DFT results

compound  space group  system  method  remark  highest Γ-point phonon frequency [cm-1]  experiment
moncheite (platinum ditelluride)  -  -  PBE+D3(BJ)  without LO-TO splitting  170  -
LiPdAl2  Fm-3m  -  revPBE  without LO-TO splitting  423  -
orthorhombic ferrous disulfide  -  +1.6% uniaxial strain along [001]  GGA-PBE  without LO-TO splitting  460  unstrained FeS2 (Pnnm): highest zone-centre phonon = 455 cm⁻¹ (Raman scattering)
ScHgC2 (scandium mercury carbide)  P4/nmm  -  PET-OMat-S (machine-learned potential)  without LO-TO splitting  1608  -
F2HfTe  P4/mmm  -2% biaxial strain in the (001) plane  GGA-PBEsol  without LO-TO splitting  539  -
AlAsInSb  Pmm2  +1% biaxial strain in the (001) plane, other dimensions held  GGA-PBE  without LO-TO splitting  310  -
MgCd2SeTe2  P3m1  -  PET-OMat-S (machine-learned potential)  without LO-TO splitting  241  -
TiNbCo4 intermetallic  Pmma  -  PET-OMat-S (machine-learned potential)  without LO-TO splitting  358  -
CaCuP (calcium copper phosphide)  P6_3/mmc  +3% uniaxial strain along [0001]  GGA-PBEsol  without LO-TO splitting  313  -
Ge2MgO7Sn  C2  -  MACE-MPA-0 (machine-learned potential)  without LO-TO splitting  911  -
CaCl2Cs2H2  P4/mmm  -  DFT-LDA  without LO-TO splitting  928  -
carbon  Fd-3m  +2% biaxial strain in the (001) plane, other dimensions held  AIREBO (force field)  without LO-TO splitting  1577  unstrained C (diamond, Fd-3m): highest zone-centre phonon = 1332 cm⁻¹ (single crystal, Raman)
SrLi9Co2 intermetallic  P6/mmm  -  MACE-MPA-0 (machine-learned potential)  without LO-TO splitting  336  -
CdZn3SSe3  R3m  -  PET-OMAD-S (machine-learned potential)  without LO-TO splitting  280  -
GeO4Si  Cmmm  -1.5% biaxial strain in the (001) plane  DFT-LDA  without LO-TO splitting  926  -
Ba3HfSn2O9  P4/mmm  -  MACE-MPA-0 (machine-learned potential)  without LO-TO splitting  667  -
t-hafnium(IV) oxide  -  +1.5% biaxial strain in the (001) plane  PET-OMAD-S (machine-learned potential)  without LO-TO splitting  634  unstrained HfO2 (P21/c): highest zone-centre phonon = 773 cm⁻¹ (Raman scattering)
zinc silicon nitride  P-6m2  -  DFT-LDA  without LO-TO splitting  754  -
dirubidium trisulfide  Cmc2_1  -  PET-MAD-S 1.6 (machine-learned potential)  without LO-TO splitting  460  -
BiSb3Se2Te4  Pm  -  PET-MAD-S 1.6+D3(BJ) (machine-learned potential)  without LO-TO splitting  180  -
zirconium(IV) oxide  P4_2/nmc  +2% uniaxial strain along [001], other dimensions held  CHGNet 0.3.0 (machine-learned potential)  without LO-TO splitting  561  unstrained ZrO2 (tetragonal, P42/nmc): highest zone-centre phonon = 648 cm⁻¹ (powder, Raman spectroscopy)
Ni2MnGa  Fm-3m  -  GGA-PBEsol  without LO-TO splitting  261  -
AlGaNP  Pm  +0.75% shear strain between [001] and [100]  PET-OMat-S (machine-learned potential)  without LO-TO splitting  669  -
In3Ga2AlP6  Cm  -  PET-OMAD-S (machine-learned potential)  without LO-TO splitting  417  -